Within r2SCAN, SnMgO2 [P4mm] is found to have a computed E<sub>g</sub> of 1.83 eV. monoclinic Al1 Ga1 O3 [Cm] was studied in HSE06@PBE, where its computed E<sub>g</sub> equals 5.05 eV. Measurements on Al1 Ga1 O3 (alloy, R-3c) find a band gap of 6.45 eV (film, XPS energy-loss onset). Within LDA, monoclinic Pb3 Se2 Te1 [C2/m] (Immm-type ordering) is found to have a computed E<sub>g</sub> of 0.28 eV. Within r2SCAN, monoclinic Na1 O6 Y1 Zr2 [Cm] (at the lattice parameters of NaLaZr<sub>2</sub>O<sub>6</sub>) is found to have a computed E<sub>g</sub> of 4.00 eV. Si [Cmcm] was studied in LDA, where its computed E<sub>g</sub> equals 0.00 eV. When Si (diamond structure, Fd-3m) is measured, the band gap is 1.1 eV (0 K). Within HSEsol, In3GaN4 [Pm] (+1% uniaxial strain along [010]) is found to have a computed E<sub>g</sub> of 1.02 eV. tetragonal Cd3 Se1 Te2 [I-4m2] was studied in HSE06@PBE, where its computed E<sub>g</sub> equals 1.29 eV. hexagonal lithium aluminate [P6<sub>3</sub>/mmc] was studied in r2SCAN, where its computed E<sub>g</sub> equals 4.54 eV. Al2PSb [P-4m2] was studied in r2SCAN, where its computed E<sub>g</sub> equals 0.92 eV. A sheet of PtS2 was studied in HSE06, where its computed E<sub>g</sub> equals 2.64 eV. Within HSE06, tetragonal lithium scandate [P4<sub>1</sub>2<sub>1</sub>2] is found to have a computed E<sub>g</sub> of 5.91 eV. trigonal Mo1 Nb1 S8 W2 [P3m1] (biaxial ε<sub>∥</sub> = -3%, (0001) plane) was studied in GFN1-xTB (tight binding), where its computed E<sub>g</sub> equals 0.00 eV. Within MS2, hexagonal Mo1 N2 Nb1 [P-6m2] is found to have a computed E<sub>g</sub> of 0.00 eV. A sheet of HfZrS4 was studied in HSE06@PBE, where its computed E<sub>g</sub> equals 2.05 eV. rhombohedral Cd1 Li6 Zn1 [R-3m] was studied in TPSS, where its computed E<sub>g</sub> equals 0.00 eV. ScCu2InO4 [P-3m1] (+2% biaxial strain in the (0001) plane) was studied in PBE, where its computed E<sub>g</sub> equals 0.44 eV.